crystal	symmetry	functional	volume [Å^3/atom]	experimental value
KSbF6	R-3m, No. 166	r2SCAN0	15.2	-
Tl2MgPdF6	I4/mmm	r²SCAN	15.6	-
Ba2GaSnN	P21/m	r2SCAN+rVV10	29.0	-
(H3O)Cl·H2O	P21, No. 4	r2SCAN+rVV10	10.3	H5ClO2 (P21/c): volume 9.90 Å³/atom (diffraction)
NaPbFe2O6	P1, No. 1	r²SCAN	11.6	-
NaBiF4	P3, No. 143	r²SCAN	13.1	-
Ba2Fe2OTe2F2	I4/mmm	r²SCAN	21.4	-
BaCuScS3	Cmcm, No. 63	r2SCAN+rVV10	21.1	-
RbNiCl3	P63/mmc	r2SCAN+rVV10	23.9	volume 24.74 Å³/atom (diffraction)
CaEu3Pt4	Pmm2, No. 25	PBE	24.2	-
Lu2OsIr3B4	C2	r²SCAN	14.3	-
RbAgCuCl3	P21	HSE06	29.0	-
LuIrF6	R-3, No. 148	r2SCAN+rVV10	13.7	-
FeBe2Al2	I4/mmm	PBE	11.9	-
LuB3C3	Pm-3n, No. 223	r²SCAN	7.8	-
AgBiCr2O6	R3, No. 146	r²SCAN	11.0	-
MnFeO3(OH)	C2/m	r2SCAN+rVV10	8.4	-
RbAuCl2	Pa-3	r²SCAN	33.1	-
CaI2	P-3m1, No. 164	vdW-DF-cx	39.7	-
Ba4Pd5Zn3	Amm2, No. 38	r²SCAN	22.7	-
FeF3	Fd-3m, No. 227	r2SCAN+U	17.4	volume 17.20 Å³/atom (diffraction)
LiMn3Te4	P-3m1, No. 164	r²SCAN	24.4	-
SrRuRhSi2	I-4m2, No. 119	r²SCAN	18.1	-
YCo3Ni2	P6/mmm	r2SCAN+rVV10	13.5	-
GdV6Sn4	R-3m, No. 166	r²SCAN	18.2	-
K2AgCuF6	P4/mmm	r²SCAN	14.7	-
α-Mg3Bi2	P-3m1	r2SCAN+rVV10	27.6	-
KCaP	P63/mmc, No. 194	r²SCAN	25.2	-
LiBH4	F-43m, No. 216	PBE	7.9	-
CuB6S3	R-3, No. 148	PBE	12.2	-
MnO3Cl	Cmc21	PBE	23.6	-
CsCuPdF6	C2/c, No. 15	r²SCAN	16.2	-